{"compound": "cubic LaRh3B", "space_group": "Pm-3m", "system": "+0.75% axial strain in the [001] direction", "method": "PBEsol", "D_calc [g/cm3]": 10.07, "mean nearest-neighbour distance [Å]": 2.286, "shortest B–X distance (X in the first shell) [Å]": 2.108, "maximum first-shell bond length around boron [Å]": 2.128, "mean strain normal to the load axis [%]": -0.195}
{"compound": "β-SiC", "system": "2 GPa", "experiment": "SiC (F-43m) at ambient pressure: volume 10.35 Å³/atom (diffraction)", "method": "r2SCAN", "average volume per atom [A^3/atom]": 10}
{"compound": "triclinic Ba2LaRuO6", "space_group": "P-1", "experiment": "ordered moment 1.96 μB (powder, for Ru, neutron diffraction)", "method": "LAK", "highest spin magnetic moment among all atomic sites [Bohr magnetons]": 2.111}
{"compound": "rutile HfO2", "experiment": "HfO2 (phase not stated): band gap 5.8 eV (approximate value)", "method": "r2SCAN", "theoretical band gap Eg [eV]": 4.4}
{"compound": "ZrSSe", "system": "atomically thin sheet", "method": "GFN1-xTB (tight binding)", "theoretical band gap Eg [eV]": 0.8}
{"compound": "WTeCrMoSe12", "space_group": "P4", "method": "PET-OMAD-S (machine-learned potential)", "remark": "without LO-TO splitting", "highest optical phonon frequency at Γ [cm⁻¹]": 441}
{"compound": "M'-YTaO4", "space_group": "P2/c", "system": "-1% (010) biaxial strain", "experiment": "unstrained YTaO4 (C2/c): band gap 5.0 eV (transmittance)", "method": "PBE", "theoretical smallest valence-to-conduction band gap at the same k-point [eV]": 4.469}
{"compound": "α-quartz SiO2", "space_group": "P3_221", "system": "-1% (0001) biaxial strain", "experiment": "unstrained SiO2 (P3121): volume 12.56 Å³/atom (diffraction)", "method": "LDA", "average volume per atom [A^3/atom]": 12}
{"compound": "tetragonal PtCuAl4", "space_group": "P4/mmm", "method": "PBE", "a-axis lattice constant [Å]": 4.220, "unit-cell edge length c [Å]": 5.773, "D_calc [g/cm3]": 5.921, "mean nearest-neighbour distance [Å]": 2.546}
{"compound": "MgGaB2C2", "space_group": "Pmm2", "method": "PBEsol", "D_calc [g/cm3]": 3.637, "mean nearest-neighbour distance [Å]": 1.855, "a-axis lattice constant [Å]": 2.584, "b [Å]": 5.010, "unit-cell edge length c [Å]": 4.926, "mean bond length between the Ga site and its 12 nearest neighbours [Å]": 2.745}
{"compound": "monoclinic Ga8P5As3", "space_group": "Pm", "system": "(100) biaxial strain, ε∥ = +1.5%, ε⊥ = 0", "method": "HSE06@PBE", "theoretical smallest valence-to-conduction band gap at the same k-point [eV]": 1.487}
{"compound": "Sc3YAlN5", "space_group": "R3m", "method": "PBE", "heat of formation [eV/atom]": -1.6}
{"compound": "arsenopyrite-type CoSb2", "experiment": "a = 6.508, b = 6.388, c = 6.543 Å (powder, on the paper's own axes), density 8.34 g/cm³ (300 K)", "method": "PBEsol", "a-axis lattice constant [Å]": 6.438, "b [Å]": 6.322, "unit-cell edge length c [Å]": 6.478, "D_calc [g/cm3]": 8.564, "mean nearest-neighbour distance [Å]": 2.501, "lattice angle β of the conventional cell [deg]": 117.2}
{"compound": "cubic Li2S", "experiment": "volume 15.62 Å³/atom (diffraction)", "method": "PBE+D3", "average volume per atom [A^3/atom]": 15}
{"compound": "rhombohedral FeF3", "space_group": "R-3c", "experiment": "volume 12.98 Å³/atom (diffraction)", "method": "PBEsol", "average volume per atom [A^3/atom]": 13}
{"compound": "SrSnO3", "space_group": "R-3", "experiment": "SrSnO3 (Pnma): band gap 3.9 eV (powder, 295 K, UV-Vis-NIR reflectance)", "method": "PBE", "theoretical band gap Eg [eV]": 2.5}